Compound & Space group & Case & Method & Remark & Bulk modulus [GPa] & lab value \\
\hline
Ta & Im-3m & - & PW91 & - & 197 & bulk modulus = 196.1 GPa (300 K, from single-crystal elastic constants) \\
ordered W₀.₅Mo₀.₅N & P6₃/mmc & - & DFT (PBEsol) & - & 399 & - \\
ordered Ga₀.₅Al₀.₅P & R3m & using the GaAlAs₂ cell parameters & DFT (PBE) & - & 43 & - \\
BaSO₄ & F-43m & - & MACE-MPA-0 (machine-learned potential) & - & 49 & BaSO4 (barite, Pnma): bulk modulus = 54.5 GPa (isotropic polycrystal average) \\
HgPbTe₂ & P4/mmm & - & vdW-DF2 & - & 30 & - \\
ordered GaP₀.₂₅As₀.₅Sb₀.₂₅ & P3m1 & - & MACE-MPA-0+D3(BJ) (machine-learned potential) & - & 70 & - \\
AlCo2Ni & P21/m & - & PET-OMat-S (machine-learned potential) & - & 160 & - \\
Zn₂Al₅ & C2/m & - & MACE-MPA-0 (machine-learned potential) & - & 75 & - \\
zinc-blende HfC & - & - & MACE-MPA-0 (machine-learned potential) & - & 145 & HfC (Fm-3m): bulk modulus = 241 GPa (298 K) \\
TaVC₂ & P4/mmm & - & DFT (PBE) & - & 308 & - \\
NbAs & I4₁md & using the NbP cell parameters & r2SCAN meta-GGA & - & 255 & NbAs (tetragonal, I41md): bulk modulus = 179.6 GPa (powder, 300 K, high-pressure XRD) \\
BaMgSi & P4/nmm & - & PET-OMAD-S (machine-learned potential) & - & 33 & - \\
HfZrSe4 & I-4m2 & - & DFT (PBE) & - & 42 & - \\
Ta7TiC8 & Pmmm & - & PET-OMat-S (machine-learned potential) & - & 312 & - \\
Fe₃Co₃Ni₄ & P4mm & - & MEAM (force field) & - & 190 & - \\
Hf₃ZrTi₂N₆ & P-1 & - & DFT (PBEsol) & doubtful: it relaxed to a cell whose proportions differ from the given one's by over 8% & 276 & - \\
ordered CuIn₀.₅Ga₀.₅O₂ & P-3m1 & - & r2SCAN meta-GGA & - & 152 & - \\
MnTe₂ & Fd-3m & - & PET-OMat-S (machine-learned potential) & - & 16 & MnTe2 (pyrite, Pa-3): bulk modulus = 32.4 GPa \\
GeSi₂ & I-4m2 & - & DFT (PBE) & - & 79 & - \\
YSc₂Ga₂N₅ & R-3m & - & MACE-MPA-0 (machine-learned potential) & - & 182 & - \\
NbZr₂O₆ & I4/mmm & - & SevenNet-0 (machine-learned potential) & - & 211 & - \\
zinc-blende HgTe & - & - & revPBE+D3(BJ) & - & 41 & bulk modulus = 42.3 GPa (zincblende) \\
SiGe & R3 & - & DFT (PBEsol) & - & 82 & - \\
Y₃GeF₅ & P-62m & - & PET-MAD-S 1.6 (machine-learned potential) & - & 65 & - \\